Computed values

At the evGW@r2SCAN level, gallium monosulfide in #166 (-1% uniaxial strain along [0001]) shows a computed bandgap energy of 2.79 eV. When GaS (3-layer polytype, R-3m) is measured, the band gap is 2.55 eV (film, room-temperature photoluminescence).
According to DFT-r2SCAN, HgIn4As4Se in R3m has a lattice parameter a of 4.328 Å, a length of lattice vector c of 53.12 Å, a theoretical density of 6.005 g/cm^3 and an average nearest-neighbor distance of 2.623 Å.
According to DFT-r2SCAN, RbBC in #194 has an average volume per atom of 12.9 Å³ per atom.
According to SevenNet-l3i5 (machine-learned potential), Ag2LaAs2 (silver lanthanum arsenide) in #164 has a second-order elastic constant C44 of 11.30 GPa, a ν_VRH of 0.371, a polycrystalline longitudinal elastic wave velocity vl of 3.590 km/s, a polycrystalline transverse sound velocity of 1.628 km/s and an elastic-constant Debye temperature TD of 189.4 K.
At the PBEsol+D3 level, the Mg-Zn-Ga-Al compound MgZnGaAl2 in #107 shows a mean density of states in a window of roughly ±0.2 eV centred on EF of 0.227 states/eV per atom.
According to DFT-PBEsol, RbMgH2F in P4/mmm has a ΔHf of -1.26 eV atom⁻¹.
According to evGW@r2SCAN, ordered Ge0.25Sn0.75O2 in #47 has a computed bandgap energy of 3.27 eV.
At the DFT-r2SCAN level, Cd2MgSTe2 in #156 shows an average volume per atom of 31.0 Å³ per atom.
At the DFT-PBEsol level, the Ta-Ru-Co compound TaRuCo in #194 (at 6 GPa) shows an average volume per atom of 13.2 Å³ per atom.
According to DFT-PBEsol, TaCsOBrCl3 in #1 has a static relative permittivity of 7.6.
According to BEEF-vdW, TaNb2Ti2N5 (tantalum niobium titanium nitride) in #156 has a ΔHf of -1.19 eV atom⁻¹.
According to r2SCAN+D3(BJ)-ATM, TiHf3CN3 in #38 has a ΔHf of -1.77 eV atom⁻¹.